DFT results

1. Pd4SnBi (F-43m): r2SCAN+SOC near-Fermi-level density of states (DOS, window half-width ≈ 0.2 eV) 0.905 states/eV per atom
2. Zn8S7Se (P3m1): r²SCAN formation energy per atom -0.97 eV atom⁻¹
3. CaLaSi2 (Amm2): LDA volume 23.5 Å^3/atom
4. ordered SnS0.8Se0.2 (I4/mmm): LDA (remark: doubtful: it includes the strain energy of another functional's geometry) formation energy per atom -0.51 eV atom⁻¹
5. LaSeCl (Pmmn): rVV10 electron effective mass 1.94 mₑ
6. Ba2MgS2BrCl (I4mm): MS1 formation energy per atom -2.18 eV atom⁻¹
7. ScAgSe2 (P3m1): GGA-PBEsol Debye temperature from elastic constants 205.6 K
8. Ca2IrNiO6 (I4/m): HSE (remark: doubtful: the run may have ended in a false, metastable or unconverged electronic or spin state) formation energy per atom -1.70 eV atom⁻¹
9. Mn2SiSe4 (Cmmm): PBEsol+DMFT computed energy gap 0.00 eV
10. LuGa2N3 (Imm2): SevenNet-0+D3(BJ) (machine-learned potential) formation energy per atom -0.92 eV atom⁻¹
11. Al4NP3 (R3m): GGA-PBEsol transverse sound velocity vt of the polycrystalline aggregate 4.193 km s⁻¹, Debye temperature from elastic constants 534.6 K
12. Cs2KNaOI2 (Immm), +2.4% biaxial strain in the (001) plane: r²SCAN (remark: doubtful: two programs disagree under PBEsol) lowest zone-centre optic mode frequency (negative when imaginary) 22.29 cm-1
13. InAlAsBi (Pmmn): GGA-PBEsol (remark: doubtful: the cells may differ in a second way, such as a distortion that only some of them made, so their differences needn't come from the stated change) formation energy per atom -0.03 eV atom⁻¹
14. PtNi3 (R-3m): LDA magnetic moment per atom 0.55 μB/atom [experimental value: Ni0.75Pt0.25 (alloy): saturation moment per atom 0.44 μB]
15. tetragonal GeO2: B3LYP (remark: without LO-TO splitting) highest Γ-point phonon frequency 836 cm-1 [experimental value: highest zone-centre phonon 873 cm⁻¹ (rutile-type, 300 K, micro-Raman spectroscopy)]
16. Al2S2Se (I41md): GGA-PBEsol mh* (harmonic average over directions) 1.836 mₑ, shear modulus (VRH average) 19.57 GPa, VRH Young's modulus 47.94 GPa, stiffness matrix element C11 70.22 GPa, stiffness matrix element C12 10.19 GPa, stiffness matrix element C13 13.26 GPa
17. TiIrCoGe (I-4m2), +1% uniaxial strain along [001]: r2SCAN+rVV10 energy relative to the unstrained structure 1.057 meV per atom, uniaxial normal stress (compression negative) 2.546 GPa
18. CaMn2P2 (P-3m1): HISS (remark: doubtful) computed energy gap 0.53 eV
19. GaSCl (P21/m): rVV10 (remark: without LO-TO splitting) highest Γ-point phonon frequency 412 cm-1
20. HfCuCd (P4/nmm): AM05 near-Fermi-level density of states (DOS, window half-width ≈ 0.2 eV) 0.792 states/eV per atom
21. Al4PAs3 (Pmm2), -4.5% uniaxial strain along [001], other dimensions held: HSE computed energy gap 1.75 eV
22. Rb2AgAlCl6 (Fm-3m): GGA-PBEsol (remark: without LO-TO splitting) highest Γ-point phonon frequency 330 cm-1
23. Sr2ZnO2Cl2 (I4/mmm): SevenNet-l3i5 (machine-learned potential) lowest zone-centre optic mode frequency (negative when imaginary) 83.54 cm-1
24. La3MoO6 (R-3): r²SCAN (remark: not the ground state) volume 16.3 Å^3/atom